With PET-MAD-S 1.6 (machine-learned potential), we obtain for Nb₄Ag₃ intermetallic (P6/mmm) a formation energy of 0.33 eV per atom.
Calculations on La₂CdZnP₂O₂ (P4̄m2) with DFT-PBEsol yield an elastic constant C13 of 46.91 GPa, an elastic constant C33 of 99.34 GPa, an elastic constant C44 of 29.20 GPa, a Poisson's ratio (Hill average) of 0.280, a longitudinal speed of sound in a polycrystal of 4.593 km/s and a transverse speed of sound in a polycrystal of 2.539 km/s.
Calculations on beta-gallium selenide (P6₃/mmc) with DFT (LDA) yield a theoretical band gap of 0.82 eV. Experiment gives it a band gap of 2.0 eV.
Calculations on Ge8SiC7 (P3m1) (+1.6% biaxial strain in the (0001) plane) with r2SCAN+rVV10 yield a strain normal to the (0001) plane of -0.189 %.